Simulation summary

With HSE06@PBE, we obtain for Au substituting for Zn in Mg3ZnO4 [C2/m] (1 in 4) (remark: doubtful) a computed max. energy gap near EF of 1.957 eV.

With DFT (LDA), we obtain for ordered In₀.₂₅Al₀.₇₅P₀.₂₅As₀.₇₅ [Cm, #8] a computed max. energy gap near EF of 1.411 eV and a computed gap between the highest occupied and lowest unoccupied levels of 1.411 eV.

With DFT-PBEsol, we obtain for a neutral O vacancy (4-fold site) in ordered Sn₀.₅Si₀.₅O₂ [Cmmm, #65] (+1.5% biaxial strain in the (010) plane ({110} in the parent tetragonal cell), 24-atom supercell) a computed max. energy gap near EF of 2.038 eV and a computed gap between the highest occupied and lowest unoccupied levels of 2.038 eV.

Calculations on Ag substituting for Zn (site 3 of 3) in MgZn2O3 [Pmm2] (6.25% Ag) with r²SCAN+D3(BJ)-ATM yield a computed max. energy gap near EF of 1.574 eV and a computed gap between the highest occupied and lowest unoccupied levels of 0.000 eV. In experiments on MgZn2O3 (alloy, P63mc), the band gap is 3.99 eV (film, optical transmission).